| Compound | Symmetry | System | observed | Functional | Remark | Result |
|---|---|---|---|---|---|---|
| ScAlN2 | P4/mmm | -1.2% biaxial strain in the (100) plane | - | GGA-PBEsol | - | c lattice constant 4.263 Å; theoretical density 4.251 g/cm3; average nearest-neighbor distance ⟨d_NN⟩ 2.132 Å; shortest Al–neighbor distance in the first coordination shell 2.132 Å; distance from Al to its farthest first-shell neighbor 2.140 Å; lattice strain perpendicular to the (100) planes 0.513 % |
| beta-Si₃N₄ | P6₃/m | -2% [1-100] uniaxial strain | unstrained Si3N4 (β (hP14), P63/m): a = 7.608, c = 2.911 Å; unstrained Si3N4 (β, P63/m): density = 3.1 g/cm³ (ceramic, hot-pressed) | GGA-PBE | - | c lattice constant 2.934 Å; theoretical density 3.159 g/cm3; average nearest-neighbor distance ⟨d_NN⟩ 1.737 Å; shortest N–neighbor distance in the first coordination shell 1.731 Å; distance from N to its farthest first-shell neighbor 1.749 Å; mean ε_trans 0.549 % |
| TaNb₂Ru₃ | P4/mmm | -3.6% (100) biaxial strain | - | GGA-PBE | - | c lattice constant 9.890 Å; theoretical density 11.81 g/cm3; average nearest-neighbor distance ⟨d_NN⟩ 2.719 Å; shortest Ta–neighbor distance in the first coordination shell 2.703 Å; distance from Ta to its farthest first-shell neighbor 2.703 Å; lattice strain perpendicular to the (100) planes 5.515 % |
| SrBaZr₂O₆ | P4/mmm | -0.75% [100] uniaxial strain | - | r²SCAN | - | c lattice constant 8.368 Å; theoretical density 5.756 g/cm3; average nearest-neighbor distance ⟨d_NN⟩ 2.250 Å; shortest Ba–neighbor distance in the first coordination shell 2.946 Å; distance from Ba to its farthest first-shell neighbor 2.996 Å; mean ε_trans 0.151 % |
| Sr₂ZrHfO₆ | I4/m | +1.5% (110) biaxial strain | - | GGA-PBEsol | - | c lattice constant 8.422 Å; theoretical density 6.460 g/cm3; average nearest-neighbor distance ⟨d_NN⟩ 2.188 Å; shortest O–neighbor distance in the first coordination shell 2.062 Å; distance from O to its farthest first-shell neighbor 2.113 Å; lattice strain perpendicular to the (110) planes -0.769 % |
| SrRu₂As₂ | I4/mmm | - | a = 4.171, c = 11.184 Å (ThCr2Si2-type tetragonal, powder XRD) | GGA-PBE | doubtful | c lattice constant 11.35 Å |
| Ba2SrSi6 | P-3m1 | -0.75% biaxial strain in the (10-10) plane | - | GGA-PBEsol | - | c lattice constant 15.32 Å; theoretical density 4.118 g/cm3; average nearest-neighbor distance ⟨d_NN⟩ 2.674 Å; shortest Sr–neighbor distance in the first coordination shell 3.134 Å; distance from Sr to its farthest first-shell neighbor 3.141 Å; lattice strain perpendicular to the (10-10) planes 0.514 % |
| TiTaNbCo₉ | P4mm | -0.8% (100) biaxial strain | - | GGA-PBE | - | c lattice constant 10.73 Å; theoretical density 10.09 g/cm3; average nearest-neighbor distance ⟨d_NN⟩ 2.524 Å; shortest Ta–neighbor distance in the first coordination shell 2.540 Å; distance from Ta to its farthest first-shell neighbor 2.577 Å; lattice strain perpendicular to the (100) planes 0.778 % |
| Pb₂TiTaO₆ | P4/mmm | -0.5% [100] uniaxial strain | - | GGA-PBEsol | - | c lattice constant 7.997 Å; theoretical density 9.683 g/cm3; average nearest-neighbor distance ⟨d_NN⟩ 2.131 Å; shortest Pb–neighbor distance in the first coordination shell 2.688 Å; distance from Pb to its farthest first-shell neighbor 2.961 Å; mean ε_trans 0.126 % |
| SrCuNiAs₂ | I-4m2 | -3% [100] uniaxial strain | - | GGA-PBEsol | - | c lattice constant 10.73 Å; theoretical density 6.791 g/cm3; average nearest-neighbor distance ⟨d_NN⟩ 2.538 Å; shortest As–neighbor distance in the first coordination shell 2.370 Å; distance from As to its farthest first-shell neighbor 2.397 Å; mean ε_trans 1.632 % |
| ZrGeO₄ | I4₁/a | -1.2% (110) biaxial strain | unstrained ZrGeO4 (I41/a): a = 4.866, c = 10.55 Å (X-ray diffraction) | GGA-PBEsol | - | c lattice constant 10.41 Å; theoretical density 6.138 g/cm3; average nearest-neighbor distance ⟨d_NN⟩ 1.835 Å; shortest O–neighbor distance in the first coordination shell 1.775 Å; distance from O to its farthest first-shell neighbor 1.781 Å; lattice strain perpendicular to the (110) planes 1.129 % |
| ScIn₂GaO₆ | R3 | -1% [1-100] uniaxial strain | - | GGA-PBEsol | - | c lattice constant 14.24 Å; theoretical density 6.314 g/cm3; average nearest-neighbor distance ⟨d_NN⟩ 2.024 Å; shortest Sc–neighbor distance in the first coordination shell 2.042 Å; distance from Sc to its farthest first-shell neighbor 2.183 Å; mean ε_trans 0.340 % |
| SrPbZr2O6 | I-42m | +3% uniaxial strain along [100] | - | GGA-PBEsol | - | c lattice constant 8.305 Å; theoretical density 6.778 g/cm3; average nearest-neighbor distance ⟨d_NN⟩ 2.195 Å; shortest O–neighbor distance in the first coordination shell 2.076 Å; distance from O to its farthest first-shell neighbor 2.112 Å; mean ε_trans -0.759 % |
| AuCu₅Sn₆ | P-3m1 | -1.5% (10-10) biaxial strain | - | GGA-PBEsol | - | c lattice constant 15.00 Å; theoretical density 9.076 g/cm3; average nearest-neighbor distance ⟨d_NN⟩ 2.576 Å; shortest Cu–neighbor distance in the first coordination shell 2.434 Å; distance from Cu to its farthest first-shell neighbor 2.700 Å; lattice strain perpendicular to the (10-10) planes 1.558 % |
| SnWO₅ | Cm | -0.75% (001) biaxial strain | - | r²SCAN | doubtful: the cell may not be fully relaxed | c lattice constant 7.167 Å; theoretical density 7.169 g/cm3; average nearest-neighbor distance ⟨d_NN⟩ 1.925 Å; shortest Sn–neighbor distance in the first coordination shell 1.911 Å; distance from Sn to its farthest first-shell neighbor 2.200 Å; lattice strain perpendicular to the (001) planes 0.730 % |
| Tl₅Te₃ | I4/mcm | +1% (100) biaxial strain | unstrained Tl5Te3 (Cr5B3 type, I4/mcm): density = 9.29 g/cm³ (X-ray density, X-ray diffraction); unstrained Tl5Te3 (tetragonal, I4/mcm): a = 8.929, c = 12.607 Å (298 K) | GGA-PBEsol | - | c lattice constant 12.83 Å; theoretical density 9.401 g/cm3; average nearest-neighbor distance ⟨d_NN⟩ 3.172 Å; shortest Tl–neighbor distance in the first coordination shell 3.160 Å; distance from Tl to its farthest first-shell neighbor 4.061 Å; lattice strain perpendicular to the (100) planes -0.802 % |
| Ba2TiSnO6 | P4/mmm | -0.8% biaxial strain in the (100) plane | - | GGA-PBEsol | - | c lattice constant 8.033 Å; theoretical density 6.730 g/cm3; average nearest-neighbor distance ⟨d_NN⟩ 2.155 Å; shortest Sn–neighbor distance in the first coordination shell 2.017 Å; distance from Sn to its farthest first-shell neighbor 2.083 Å; lattice strain perpendicular to the (100) planes 0.546 % |
| Bi₈Te₉ | R-3m | +2.25% [11-20] uniaxial strain | unstrained Bi8Te9 (R-3m): a = 4.41, c = 103 Å | PBE+D3(BJ) | - | c lattice constant 101.2 Å; theoretical density 8.112 g/cm3; average nearest-neighbor distance ⟨d_NN⟩ 3.099 Å; shortest Bi–neighbor distance in the first coordination shell 3.053 Å; distance from Bi to its farthest first-shell neighbor 3.260 Å; mean ε_trans -0.771 % |
| K5SeCl3 | P-62m | - | - | LDA | doubtful | c lattice constant 4.331 Å |
| InGaAsSb | R3m | +3% (10-10) biaxial strain | - | GGA-PBEsol | - | c lattice constant 21.98 Å; theoretical density 5.357 g/cm3; average nearest-neighbor distance ⟨d_NN⟩ 2.626 Å; shortest Ga–neighbor distance in the first coordination shell 2.564 Å; distance from Ga to its farthest first-shell neighbor 2.702 Å; lattice strain perpendicular to the (10-10) planes -2.504 % |
| Co₄Al₃Fe | P4/mmm | +3% (100) biaxial strain | - | GGA-PBE | - | c lattice constant 2.971 Å; theoretical density 6.427 g/cm3; average nearest-neighbor distance ⟨d_NN⟩ 2.491 Å; shortest Co–neighbor distance in the first coordination shell 2.479 Å; distance from Co to its farthest first-shell neighbor 2.976 Å; lattice strain perpendicular to the (100) planes -2.796 % |
| Sc₂InN₃ | P-3m1 | -2% (10-10) biaxial strain | - | r²SCAN | - | c lattice constant 15.33 Å; theoretical density 5.964 g/cm3; average nearest-neighbor distance ⟨d_NN⟩ 2.228 Å; shortest N–neighbor distance in the first coordination shell 2.212 Å; distance from N to its farthest first-shell neighbor 2.324 Å; lattice strain perpendicular to the (10-10) planes 1.092 % |
| Li₂CuTeS₃I | Cm | +1% (010) biaxial strain | - | GGA-PBE | doubtful | c lattice constant 5.859 Å; lattice strain perpendicular to the (010) planes -0.455 % |
| SiO₂ | I4/mmm | -3% [100] uniaxial strain | unstrained SiO2 (low-tridymite): density = 2.26 g/cm³ (298 K) | r²SCAN | - | c lattice constant 5.238 Å; theoretical density 1.936 g/cm3; average nearest-neighbor distance ⟨d_NN⟩ 1.603 Å; shortest Si–neighbor distance in the first coordination shell 1.601 Å; distance from Si to its farthest first-shell neighbor 1.613 Å; mean ε_trans 0.796 % |
| CuHFCl | R3m | - | - | PBE+D3(BJ) | doubtful | c lattice constant 16.27 Å |
| CoNiCu | P3m1 | +1.5% (10-10) biaxial strain | - | LDA | - | c lattice constant 6.117 Å; theoretical density 9.552 g/cm3; average nearest-neighbor distance ⟨d_NN⟩ 2.415 Å; shortest Ni–neighbor distance in the first coordination shell 2.411 Å; distance from Ni to its farthest first-shell neighbor 2.514 Å; lattice strain perpendicular to the (10-10) planes -1.173 % |
| Pb2SnS2Se | I4mm | +1.5% uniaxial strain along [100] | - | GGA-PBEsol | - | c lattice constant 17.73 Å; theoretical density 7.165 g/cm3; average nearest-neighbor distance ⟨d_NN⟩ 2.890 Å; shortest Se–neighbor distance in the first coordination shell 2.973 Å; distance from Se to its farthest first-shell neighbor 3.050 Å; mean ε_trans -0.482 % |
| SnSiC₂ | P-4m2 | -0.5% (100) biaxial strain | - | GGA-PBEsol | - | c lattice constant 4.695 Å; theoretical density 5.548 g/cm3; average nearest-neighbor distance ⟨d_NN⟩ 1.976 Å; shortest Si–neighbor distance in the first coordination shell 1.919 Å; distance from Si to its farthest first-shell neighbor 1.926 Å; lattice strain perpendicular to the (100) planes 0.220 % |
| AgLi₅AlSn | R3m | - | - | GGA-PBEsol | doubtful | c lattice constant 22.33 Å |
| TaP | I4₁md | -1.5% [100] uniaxial strain | unstrained TaP (NbAs type, I41md): density = 10.9 g/cm³; unstrained TaP (body-centred tetragonal, non-centrosymmetric, I41md): a = 3.32, c = 11.34 Å (single crystal, 300 K, x-ray diffraction) | GGA-PBEsol | - | c lattice constant 11.36 Å; theoretical density 11.41 g/cm3; average nearest-neighbor distance ⟨d_NN⟩ 2.510 Å; shortest Ta–neighbor distance in the first coordination shell 2.505 Å; distance from Ta to its farthest first-shell neighbor 2.516 Å; mean ε_trans 0.515 % |
| WMoN₂ | P3m1 | +1.5% (10-10) biaxial strain | - | GGA-PBE | - | c lattice constant 6.447 Å; theoretical density 10.65 g/cm3; average nearest-neighbor distance ⟨d_NN⟩ 2.019 Å; shortest W–neighbor distance in the first coordination shell 2.009 Å; distance from W to its farthest first-shell neighbor 2.089 Å; lattice strain perpendicular to the (10-10) planes -1.705 % |
| Cr₂FeCoO₆ | R3 | -0.5% (11-20) biaxial strain | - | GGA-PBEsol | - | c lattice constant 13.39 Å; theoretical density 5.637 g/cm3; average nearest-neighbor distance ⟨d_NN⟩ 1.913 Å; shortest Co–neighbor distance in the first coordination shell 1.934 Å; distance from Co to its farthest first-shell neighbor 1.985 Å; lattice strain perpendicular to the (11-20) planes 0.472 % |